Q: What does r²SCAN give for ScTi2N in No. 65?
A: The V/N is 15.1 Å³/atom.

Q: What does r2SCAN+rVV10 give for CH8N3O4PS in No. 15?
A: The V/N is 9.5 Å³/atom.
In the lab, it shows a volume of 9.82 Å³/atom (293 K, diffraction).

Task: estimate the r2SCAN+rVV10 result for La6Sb2PSe3 in C2/m.
Answer: V/N 30.3 Å³/atom

Task: estimate the r2SCAN+rVV10 result for CaBi2S4 in No. 63.
Answer: V/N 24.9 Å³/atom

Task: estimate the r2SCAN+U+rVV10 result for C12H20Ca2CuN6O22 in No. 2.
Answer: V/N 9.3 Å³/atom

Task: estimate the r2SCAN+rVV10 result for Sb3SCl7 in No. 8.
Answer: V/N 30.3 Å³/atom

Task: estimate the r²SCAN result for Cs3NaIrO4 in No. 15.
Answer: V/N 22.7 Å³/atom

Task: estimate the r²SCAN result for Ti4IrAg in No. 123.
Answer: V/N 16.3 Å³/atom

Q: What does r2SCAN+U+rVV10 give for Rb2LiTiCl6 in No. 12?
A: The V/N is 25.1 Å³/atom.

Q: What does r2SCAN+rVV10 give for Rb3K2NaBr6 in No. 12?
A: The V/N is 35.8 Å³/atom.

Q: What does r2SCAN+U give for ZnMnSnO4 in No. 74?
A: The V/N is 12.1 Å³/atom.

Task: estimate the r²SCAN result for Nb6MnRh in No. 139.
Answer: V/N 16.9 Å³/atom